[PBEsol] fluorite-type LuH2 (space group Fm-3m), +0.75% biaxial strain in the (001) plane: electron-phonon resistivity at 300 K = 12.0 μΩ·cm [lab value: unstrained LuH2 (cubic fluorite, Fm-3m): resistivity = 9.3 μΩ cm (295 K, four-probe resistivity)]
[r2SCAN] antifluorite Na2Se (space group #225): volume = 26.1 Å³/atom [lab value: volume = 26.31 Å³/atom (diffraction)]
[HSE03] Al3PAs2 (space group P3m1): calculated E_g = 1.88 eV
[PBEsol] normal spinel MgAl2O4: calculated smallest direct gap = 5.230 eV
[PET-OMAD-S (machine-learned potential)] YTlTe2 (space group #166): C44 = 27.90 GPa, Hill-averaged Poisson ratio = 0.260, aggregate compressional wave velocity V_P = 3.002 km/s, shear sound speed (polycrystalline) = 1.710 km/s, θ_D from the mean sound velocity = 176.6 K
[SCAN] B1 NaCl, at 2 GPa: volume = 20.3 Å³/atom [lab value: NaCl (Fm-3m) at ambient pressure: volume = 22.19 Å³/atom (diffraction)]
[GW (G0W0@PBE)] rock-salt BaS (space group Fm-3m), at 3 GPa: calculated E_g = 3.27 eV [lab value: BaS (rock salt, Fm-3m) at ambient pressure: band gap = 3.8 eV (indirect)]
[PET-OMAD-S (machine-learned potential)] chalcopyrite CuInTe2 (remark: without LO-TO splitting): highest optical phonon frequency at Γ = 182 cm-1
[HSE06] cristobalite-type BAsO4, +1.5% biaxial strain in the (001) plane, other dimensions held: calculated smallest direct gap = 7.136 eV
[PET-OMAD-S (machine-learned potential)] Al3PN2 (space group I-4m2): formation energy = -0.96 eV per atom
[r2SCAN] B2 MgAg, +4.5% biaxial strain in the (001) plane (remark: doubtful: the k-mesh, or the interpolation on it, may be too coarse): average in-plane stress (tensile positive) = 3.711 GPa
[MEAM (force field)] 2H-SiC, at 2 GPa: volume = 10.3 Å³/atom [lab value: SiC (P63mc) at ambient pressure: volume = 10.34 Å³/atom (diffraction)]